Simulation summary

scacchite (Cl2Mn) (R-3m) by SCAN -> spin magnetic moment μS on the manganese atom 4.44 μ_B
NbO6Sr2Y (P21/c) by PBE -> mean atomic volume 14 A^3/atom [lab value: volume 14.05 Å³/atom (293 K, diffraction)]
D023 Al3Hf (I4/mmm) by PBE+D3 -> unit-cell edge length a 3.954 Å, cell length c 16.983 Å [lab value: a = 3.89 Å (TiAl3 type (DO22), high-temperature form)]
C2Sr-I by r2SCAN-L -> unit-cell edge length a 4.079 Å, cell length c 6.776 Å [lab value: a = 4.11 Å]
Ag2I4MoO14 (C2/c) by optB86b-vdW -> mean atomic volume 14 A^3/atom [lab value: volume 14.80 Å³/atom (293 K, diffraction)]
Ba8S15Sn4 (Pca21) by RPBE -> unit-cell edge length a 29.515 Å, lattice parameter b 8.938 Å, cell length c 26.006 Å
Tl2Te (C2/c) by PET-MAD (a learned potential that was trained on r2SCAN), at its own relaxed structure and not DFT's -> formation energy -0.4 eV atom⁻¹ [lab value: formation enthalpy -19.2 kcal/mol (298 K)]
inverse spinel In2MgS4 (Imma) by revPBE -> aggregate shear modulus 25.4 GPa, Young's modulus of a randomly oriented polycrystal 66.9 GPa, Poisson's ratio (polycrystalline average) 0.317